Calculated properties

Crystal; Symmetry; Case; Functional; Remark; Result; expt.
Mn₃PtO; P4̄m2; -; DFT-r2SCAN; -; "average DOS within approximately ±0.4 eV of the Fermi level 0.376 states/eV per atom; highest spin magnetic moment among all atomic sites 4.102 μB"; -
B20 cobalt monogermanide; P2₁3; -; SevenNet-0 (machine-learned potential); -; formation enthalpy -0.24 eV per atom; -
ordered AlAs₀.₇₅Sb₀.₂₅; Cm; -; SevenNet-0+D3(BJ) (machine-learned potential); -; volume per atom 24.1 A^3/atom; -
Ga₂NP; P3m1; -4.5% biaxial strain parallel to (0001); DFT-r2SCAN; -; average DOS within approximately ±0.2 eV of the Fermi level 0.090 states/eV per atom; -
TiBiFe₂O₆; R3; -; DFT-r2SCAN; -; "density of states at the Fermi level 1.204 states/eV per atom; highest spin magnetic moment among all atomic sites 3.817 μB"; -
Ba₂ScTaO₆; P4/mmm; -; TPSS; -; volume per atom 14.1 A^3/atom; -
ordered Ga₀.₂₅Al₀.₇₅As; Cm; shear strain of +1.5% between the [001] and [010] directions; DFT (LDA); -; average electron effective mass 0.13 m_e; -
Hf2CoNiSi2; R3m; -; PET-OMat-S (machine-learned potential); -; "arithmetic mean of the Voigt and Reuss shear moduli 74.10 GPa; E_Hill 191.2 GPa; c11 246.0 GPa; c12 101.0 GPa; c13 108.1 GPa; c33 241.9 GPa"; -
Cr₃NiSb₄; P3̄m1; -; DFT (LDA); -; net magnetic moment μ 1.13 μB per atom; -
RuFeSe₄; P2/m; -; DFT-r2SCAN; -; "arithmetic mean of the Voigt and Reuss shear moduli 94.44 GPa; E_Hill 228.6 GPa; isotropic Poisson ratio (VRH) 0.210; isotropic aggregate V_P 5.862 km s⁻¹; isotropic aggregate V_S 3.551 km s⁻¹"; -
InTe; I4/mcm; +3% biaxial strain in the (001) plane, other dimensions held; DFT (LDA); -; lowest optical phonon frequency at Γ (imaginary shown as negative) -49.09 1/cm; -
CoSbO₄; I4̄m2; -; DFT-PBE; -; "unit cell dimension a 3.919 Å; c-axis length 9.340 Å; density ρ 5.664 g/cm^3; average nearest-neighbor distance 1.944 Å; distance from cobalt to the closest atom in its first coordination shell 1.896 Å; longest Co–X distance (X = first-shell neighbor) 1.989 Å"; -
NbP (niobium phosphide); I4₁md; +1.5% biaxial strain parallel to (001); PET-OMat-S (machine-learned potential); -; "strain-induced change in total energy 7.792 meV/atom; ⟨σ_∥⟩ (tension positive) 5.064 GPa"; -
HgTe (mercuric telluride); F4̄3m; -; AM05; -; K_0 39 GPa; bulk modulus = 43 GPa (zincblende)
LiMgPdHg; F4̄3m; -; DFT-PBEsol; -; volume per atom 16.8 A^3/atom; -
ordered Ge₀.₅Si₀.₅S₂; I4̄; -; DFT-PBE; -; "directional harmonic mean hole mass ⟨1/m_h*⟩⁻¹ 1.300 m_e; arithmetic mean of the Voigt and Reuss shear moduli 15.84 GPa; E_Hill 38.23 GPa; c11 42.59 GPa; c12 -1.49 GPa"; -
NbMo; P2/m; -; DFT-r2SCAN; -; average DOS within approximately ±0.2 eV of the Fermi level 0.605 states/eV per atom; -
ordered Mg₀.₄Zn₀.₆O; Cm; +1.2% biaxial strain parallel to (001); DFT-r2SCAN; -; average electron effective mass 0.27 m_e; -
HfSiO4; Pmma; -; DFT-PBEsol; -; formation enthalpy -3.02 eV per atom; HfSiO4 (hafnon (zircon structure), I41/amd): formation enthalpy = -2050.6 kJ/mol (298 K, drop solution calorimetry)
ordered CdS₀.₇₅Se₀.₂₅; R3m; -; PBE+SOC; -; average electron effective mass 0.10 m_e; -
FeNiB₂; Amm2; -; DFT-PBE; -; "unit cell dimension a 2.995 Å; lattice constant b 2.913 Å; c-axis length 7.349 Å; density ρ 7.052 g/cm^3; average nearest-neighbor distance 1.963 Å"; -
In₂GaSb₂P; Imm2; -; DFT-PBEsol; doubtful; "arithmetic mean of the Voigt and Reuss shear moduli 25.25 GPa; E_Hill 65.12 GPa; isotropic Poisson ratio (VRH) 0.289; estimated Vickers hardness (empirical correlation) 3.813 GPa; isotropic aggregate V_P 3.968 km s⁻¹; isotropic aggregate V_S 2.160 km s⁻¹"; -
W₃Ge₂Si₄; Fmm2; +0.8% biaxial strain parallel to (010); DFT-r2SCAN; -; "unit cell dimension a 4.634 Å; lattice constant b 13.76 Å; c-axis length 7.989 Å; density ρ 10.55 g/cm^3; average nearest-neighbor distance 2.606 Å; distance from silicon to the closest atom in its first coordination shell 2.592 Å"; -
LiBiO₃ (lithium bismuthate); R3c; under an applied pressure of 12 GPa; DFT-PBEsol; -; volume per atom 10.5 A^3/atom; -
Al₂NP; P3m1; +1.2% biaxial strain parallel to (0001); DFT-PBE; -; volume per atom 15.7 A^3/atom; -
CdHgS2; F-43m; -; DFT-PBE; doubtful: it includes the strain energy of another functional's geometry; energy relative to the R3m ordering 0.010 meV/atom; -
Sr₂NiTeO₆; I4/m; -; DFT-HSE06; not the ground state; calculated VBM–CBM gap 3.68 eV; Sr2NiTeO6 (C2/m): band gap = 3.71 eV (powder, 298 K, diffuse reflectance)
rock-salt lithium chloride; -; under an applied pressure of 12 GPa; mBJ; -; average electron effective mass 0.46 m_e; -
HfZrN2; Pmmn; -1% biaxial strain in the (001) plane; SevenNet-0 (machine-learned potential); -; volume per atom 11.9 A^3/atom; -
ordered In₁.₅Al₀.₅O₃; R32; R3 ordering, 38% unlike pairs; MACE-MPA-0 (machine-learned potential); -; "isotropic aggregate V_S 3.368 km s⁻¹; elastic-constant Debye temperature T_D 490.1 K"; -
CoCd2; Fddd; -; PW91; -; net magnetic moment μ 0.35 μB per atom; -
Na₃ScCl₆; P2₁/c; -0.8% biaxial strain parallel to (001); BLYP; -; calculated direct band gap 3.979 eV; -